Computed values

PBEsol predicts that CrWN2 (space group R3m) (spins 120° spiral) has a volume of 9.3 Å³ per atom. r2SCAN predicts that MgCd3S3Se (space group Pmmm) (+0.75% biaxial strain in the (100) plane) has a volume of 20.6 Å³ per atom. PBEsol predicts that GeBi2Se2Te2 (space group R-3m) has a volume of 27.5 Å³ per atom. r2SCAN+D3(BJ) gives TiSTe (space group P3m1) (+1.2% biaxial strain in the (0001) plane) a volume of 23.8 Å³ per atom. SevenNet-l3i5 (machine-learned potential) gives cubic Sc₂AsSb (space group Fd-3m) a volume of 22.9 Å³ per atom. HSE06 predicts that cubic CsTaO₃ has a volume of 13.8 Å³ per atom. MACE-MPA-0 (machine-learned potential) gives tetragonal WCr₂PtP (space group P4/mmm) a volume of 15.5 Å³ per atom. HSE06+D3(BJ) predicts that orthorhombic AgF₂ (space group Cmce) (biaxially strained by +1% in the (010) plane) has a volume of 14.7 Å³ per atom. In the lab, unstrained AgF2 (Pbca) shows a volume of 13.80 Å³/atom (diffraction). PET-OMat-S (machine-learned potential) gives hexagonal UPtIn (space group P-62m) (remark: doubtful: it relaxed to a cell whose proportions differ from the given one's by over 8%) a volume of 22.0 Å³ per atom. PET-MAD-S 1.6 (machine-learned potential) gives tetragonal NaAlSe₂ (space group I-42d) a volume of 26.2 Å³ per atom. Experimentally, NaAlSe2 (C2/c) has a volume of 24.88 Å³/atom (diffraction). MACE-MPA-0 (machine-learned potential) gives tetragonal Ag₂GaO₄ (space group I4₁/a) a volume of 11.9 Å³ per atom. MACE-MPA-0 (machine-learned potential) gives tetragonal TiHfIn (space group P4/nmm) a volume of 21.5 Å³ per atom.